ZnF2·4H2O (Pca21): calculated and measured properties

Density
- experiment: 2.309 g/cm³
- calculated, r²SCAN+rVV10: 2.42 g/cm³

Volume
- experiment: 8.39 Å³/atom (diffraction)
- calculated, r²SCAN+rVV10: 8.03 Å³/atom